Computed values

Zn4Hg3Se3Te4 (R3m, #160) (biaxial ε_∥ = +1%, (0001) plane) was studied in r2SCAN, where its cell volume per atom equals 29.2 Å3/atom.
Within MACE-MPA-0 (machine-learned potential), Zr3NiO (Cmcm, #63) (biaxial ε_∥ = +1.5%, (010) plane) is found to have a cell volume per atom of 16.8 Å3/atom.
Zr2Pt2Se5Te3 (P3m1, #156) was studied in rev-vdW-DF2, where its cell volume per atom equals 24.8 Å3/atom.
Within rev-vdW-DF2, MoReS4 (P-3m1, #164) is found to have a cell volume per atom of 17.7 Å3/atom.
Within r2SCAN, Mg2PtPd3 (Cmmm, #65) (biaxial ε_∥ = +1.5%, (001) plane) is found to have a cell volume per atom of 15.5 Å3/atom.
K2CdCl2Br2 (I4/mmm, #139) was studied in vdW-DF-cx, where its cell volume per atom equals 31.6 Å3/atom.
Ta3WC4 (Pm-3m, #221) was studied in PET-MAD-S 1.6 (machine-learned potential), where its cell volume per atom equals 10.9 Å3/atom.
Within PBEsol, Rh2Pd7 (Fmmm, #69) is found to have a cell volume per atom of 14.4 Å3/atom.
Within PBEsol, In2ZnTe2 (P21/m) is found to have a cell volume per atom of 27.8 Å3/atom.
Within PBEsol, La2BiSbO4Te2 (Amm2, #38) is found to have a cell volume per atom of 20.1 Å3/atom.
In4Sb2Se9 (Cm, #8) was studied in PET-OMAD-S+D3(BJ) (machine-learned potential), where its cell volume per atom equals 23.9 Å3/atom.
TeSe2 (P41212, #92) was studied in r2SCAN, where its cell volume per atom equals 31.8 Å3/atom.
Within HSE06, Ga6PAs5 (C2, #5) (+3% uniaxial deformation along [100]) is found to have a cell volume per atom of 22.8 Å3/atom.
Within PBEsol, ScZr4TiSi4 (P4/m) is found to have a cell volume per atom of 17.8 Å3/atom.
HfSc2Pt2Ag3 (Amm2) (at 5 GPa) was studied in HSE06, where its cell volume per atom equals 18.3 Å3/atom.
Sn2Pb6Se6TeS (Imm2, #44) was studied in PBEsol, where its cell volume per atom equals 28.1 Å3/atom.
C30H18 (C2/c, #15) (at 6 GPa) was studied in rVV10, where its cell volume per atom equals 8.2 Å3/atom. Measurements on C30H18 (C2/c) at ambient pressure find a volume of 10.65 Å³/atom (296 K, diffraction).
Within AM05, Au2Pt7 (P-31m, #162) is found to have a cell volume per atom of 15.3 Å3/atom.
LaF3 (P63/mmc) was studied in SevenNet-0 (machine-learned potential), where its cell volume per atom equals 14.0 Å3/atom. In the lab, it shows a volume of 13.70 Å³/atom (diffraction).
Rb3AlF6 (I4/mmm, #139) was studied in PET-MAD-S 1.6 (machine-learned potential), where its cell volume per atom equals 17.9 Å3/atom.
Within HSE06, Cu2ZnGeS4 (Ama2, #40) is found to have a cell volume per atom of 18.9 Å3/atom.
Within PET-MAD-S 1.6 (machine-learned potential), Mg5ZnSSe5 (R3, #146) is found to have a cell volume per atom of 25.1 Å3/atom.
Within PBEsol, Ca2PdAu3In2 (P3m1, #156) (biaxial ε_∥ = +1%, (0001) plane) is found to have a cell volume per atom of 21.5 Å3/atom.
Within r²SCAN+D3(BJ), C6Al2Cl10N2S4 (P-1, #2) (-1% uniaxial deformation along [001]) is found to have a cell volume per atom of 21.8 Å3/atom. As measured, unstrained C6Al2Cl10N2S4 (P-1) has a volume of 22.63 Å³/atom (293 K, diffraction).